Within PBEsol, layered perovskite La2Ti2O7 [#4] (remark: without LO-TO splitting) is found to have a highest zone-center phonon frequency of 781 cm-1.
Hf3 Nb1 O8 [#65] (uniaxial strain ε = -1% along [001]) was studied in MACE-MPA-0 (machine-learned potential), where its energy relative to the unstrained cell equals 0.696 meV/atom and its uniaxial stress, positive in tension equals -2.072 GPa.
Ge1 Se2 Sn2 Te1 [#42] was studied in PBEsol, where its density equals 6.287 g/cm³, its mean distance to the nearest neighbour equals 2.848 Å, its lattice constant a equals 5.930 Å, its lattice constant b equals 17.85 Å, its lattice constant c equals 5.945 Å and its mean distance from the Ge site to its 6 nearest neighbours equals 2.919 Å.
Fe1 Nb6 W1 [#38] was studied in PBEsol, where its density of states within about 0.2 eV of the Fermi level equals 0.808 states/eV per atom.
Ag1 Au2 Ca1 In3 Y2 [#46] was studied in PBEsol, where its density of states within about 0.4 eV of the Fermi level equals 0.463 states/eV per atom and its energy relative to the Amm2 order equals -4.207 meV/atom.
Within OFR2, TaOsAgO6 [P312] (-2% biaxial strain in the (0001) plane) is found to have a density of states within about 0.2 eV of the Fermi level of 0.338 states/eV per atom, a spin polarisation near the Fermi level of 72.41 % and a largest spin moment on one atom of 1.349 μB.
MnFe3Co3 [Fmm2] (+2.4% uniaxial strain along [010]) was studied in PBEsol, where its volume equals 11.0 Å³/atom.
rhombohedral KNbO3 [R3m] (-3% biaxial strain in the (11-20) plane) was studied in PBEsol, where its volume equals 12.4 Å³/atom. When unstrained KNbO3 (P4mm) is measured, the volume is 12.98 Å³/atom (diffraction).
Within SevenNet-0 (machine-learned potential), Pd3 Sn1 [#194] is found to have a volume of 16.6 Å³/atom. When Pd3 Sn1 (Pm-3m) is measured, the volume is 15.71 Å³/atom (diffraction).
Within PBEsol+DMFT, Fe6In2SnSb [P-6m2] is found to have a largest lasting moment of a d shell in the paramagnet of 2.284 μB and a largest instantaneous moment of a d shell of 2.583 μB.
Hg2 Pd1 Zr1 [#123] was studied in r²SCAN (remark: doubtful), where its mean Fermi velocity equals 4.149 10⁵ m/s.
Kr [P63/mmc] was studied in GW (G0W0@HSE06), where its onset of strong absorption (10 per μm) equals 12.10 eV, its reflectance at 589 nm equals 2.376 %, its refractive index at 589 nm equals 1.365, its extinction coefficient at 589 nm equals 0.000, its refractive index at 193 nm equals 1.410 and its extinction coefficient at 193 nm equals 0.000. In experiments on Kr (solid, Fm-3m), the refractive index is 1.346 (at 546.1 nm, solid at the triple point).